DFT results

[PBE+D3(BJ)] Mo3WSe8 (space group Imm2), biaxially strained by +1.2% in the (010) plane: cell length a = 3.319 Å, lattice parameter b = 25.36 Å, c-axis lattice parameter = 5.748 Å, theoretical density = 7.577 g cm⁻³, mean nearest-neighbour distance = 2.537 Å, shortest Se–neighbor distance in the first coordination shell = 2.536 Å
[SevenNet-0 (machine-learned potential)] LaBiAl2O6 (space group P-3m1): formation enthalpy = -2.54 eV/atom
[DFT (LDA)] AlInAs2 (space group P3m1): calculated E_gap = 0.00 eV
[DFT (r2SCAN)] InPS4 (space group I-4): average volume per atom = 25.0 Å^3/atom [measured: volume = 23.87 Å³/atom (diffraction)]
[DFT (PBEsol)] Cd2AsBr (space group P3m1), biaxially strained by -0.5% in the (0001) plane: calculated E_gap = 0.00 eV
[DFT (PBEsol)] MgCdSe2 (space group P3m1): elastic stiffness coefficient c13 = 35.77 GPa, elastic stiffness coefficient c33 = 75.15 GPa, elastic stiffness coefficient c44 = 12.75 GPa, VRH Poisson's ratio = 0.366, longitudinal wave velocity of the polycrystalline aggregate = 3.906 km/s, S-wave velocity of the polycrystalline material = 1.795 km/s
[DFT (r2SCAN)] cubic CsGeI3 (space group Pm-3m): theoretical density = 4.673 g cm⁻³, mean nearest-neighbour distance = 3.210 Å, cell length a = 5.928 Å, mean I-site bond distance (CN = 2) = 2.964 Å [measured: a = 6.05 Å (cubic perovskite, 573 K)]
[PET-MAD-S 1.6 (machine-learned potential)] GeSnSTe (space group P4/mmm): average volume per atom = 26.5 Å^3/atom
[rev-vdW-DF2] Mo3SnSe8 (space group P-6m2), constrained to the Mo3SnS8 lattice: density of states N(E) averaged over approximately E_F ± 0.4 eV = 0.226 states/eV per atom
[PET-MAD-S 1.6 (machine-learned potential)] SiSn (space group Pm-3m): modulus of rigidity (Hill average) = 5.20 GPa, E_Hill = 15.15 GPa, E − E(P3m1) = 542.0 meV/atom, VRH Poisson's ratio = 0.458
[DFT (LDA)] ScInAl2N4 (space group I-4), -3% biaxial strain in the (001) plane, other dimensions held: E_strain = 28.20 meV/atom, ⟨σ_∥⟩ (tension positive) = -13.18 GPa
[PET-OMat-S (machine-learned potential)] PdIn4 (space group C2/m): lowest q = 0 optical phonon frequency ν_opt (minus sign if imaginary) = 13.49 cm⁻¹
[DFT (PBEsol)] InAlN2 (space group I-42d): cell length a = 4.700 Å, c-axis lattice parameter = 9.206 Å, theoretical density = 5.547 g cm⁻³, mean nearest-neighbour distance = 1.965 Å
[DFT (r2SCAN)] Ga3PAs2 (space group Cc), under biaxial strain of +2.25% in the (010) plane, other dimensions fixed: mean nearest-neighbour distance = 2.424 Å, shortest P–neighbor distance in the first coordination shell = 2.394 Å, first-shell P bond distance (max.) = 2.427 Å
[revPBE] CaF2-type platinum dialuminide: calculated E_gap = 0.00 eV [measured: band gap = 0 eV (a metal, no gap)]
[PBE+D3(BJ)] AuHg3 (space group Pm-3m): calculated E_gap = 0.00 eV
[DFT (r2SCAN)] Ga3AlSb3As (space group Amm2), biaxially strained by +2.4% in the (001) plane (remark: doubtful: the gap is so narrow that the bands may be crossed or inverted): calculated lowest direct band-gap energy E_dir = 0.071 eV
[DFT (PBEsol)] NaSbSeTe, 2D form, uniaxial strain of -2.4% parallel to the shortest primitive vector: E_strain = 3.025 meV/atom, 2D uniaxial stress σ (positive in tension) = -1.720 N/m
[rev-vdW-DF2] ZnSnSe2 (space group P4mm): formation enthalpy = -0.25 eV/atom
[DFT (PBEsol)] tetragonal lead titanate (space group P4mm), biaxially strained by +0.5% in the (001) plane: average volume per atom = 12.6 Å^3/atom [measured: unstrained PbTiO3 (P4mm): volume = 12.68 Å³/atom (298 K, diffraction)]
[SevenNet-0 (machine-learned potential)] CoAl2 (space group Cmmm), 10 GPa: average volume per atom = 12.0 Å^3/atom
[r2SCAN+rVV10] Ni6MoSi6 (space group P6/mmm): average volume per atom = 11.5 Å^3/atom
[PET-OMAD-S+D3(BJ) (machine-learned potential)] silica (space group I41/amd), 8 GPa: ΔH relative to Ibam = -453.5 meV/atom
[DFT (r2SCAN)] HfNbCr2Mo4 (space group P4/mmm), +2% uniaxial deformation along [001], cell otherwise fixed: E_strain = 6.494 meV/atom, uniaxial tensile stress (negative in compression) = 6.997 GPa